Simulation summary

With PBEsol, we obtain for HgZn4STe4 (#160) a formation enthalpy of -0.37 eV/atom.
With r²SCAN, we obtain for Fe2PdNi6 (#12) (remark: doubtful: it includes the strain energy of another functional's geometry) a formation enthalpy of -0.06 eV/atom.
Calculations on Pt2Co4Ni3IrAl10 (#8) with MACE-MPA-0 (machine-learned potential) yield a formation enthalpy of -0.70 eV/atom.
Calculations on MgCd2ZnS4 (#160) with GAM (remark: doubtful: it includes the strain energy of another functional's geometry) yield a formation enthalpy of -0.68 eV/atom.
With MACE-MPA-0 (machine-learned potential), we obtain for TaNbRh6Co6Al2 (#44) a formation enthalpy of -0.31 eV/atom.
Calculations on Cs4Rb4ZnHgBi4 (#12) with HSE06 yield a formation enthalpy of -0.45 eV/atom.
Calculations on CdCN2 (#166) with OFR2 (remark: doubtful: it includes the strain energy of another functional's geometry) yield a formation enthalpy of 0.00 eV/atom.
With r2SCAN+rVV10, we obtain for Na6CrFeSi2C2O14 (#6) (remark: not the ground state) a formation enthalpy of -2.24 eV/atom.
With PBEsol, we obtain for RuNiGaAl (#47) a formation enthalpy of -0.57 eV/atom.
Calculations on SnSb3 (#166) with PBEsol yield a formation enthalpy of -0.02 eV/atom.
With r2SCAN-L, we obtain for Co2Al5 (#194) (remark: doubtful: it includes the strain energy of another functional's geometry) a formation enthalpy of -0.45 eV/atom. Measurements on it find a formation enthalpy of -70 kcal/mol, or -0.434 eV/atom (hexagonal).
With AM05, we obtain for AgAu3Sn4Sb4 (#215) a formation enthalpy of -0.03 eV/atom.
Calculations on PuGa2 (#227) with r²SCAN yield a formation enthalpy of -0.57 eV/atom. When PuGa2 (P6/mmm) is measured, the formation enthalpy is -189.9 kJ/mol, or -0.6562 eV/atom (solution calorimetry).
With r2SCAN+rVV10, we obtain for Cu2ZnSiO4 (C2/m) a formation enthalpy of -1.65 eV/atom.
With HSE06, we obtain for TiCrP8 (#5) (remark: doubtful: it includes the strain energy of another functional's geometry) a formation enthalpy of -0.35 eV/atom.
With N12, we obtain for Bi3SbS6 (#36) (remark: doubtful: it includes the strain energy of another functional's geometry) a formation enthalpy of -0.23 eV/atom.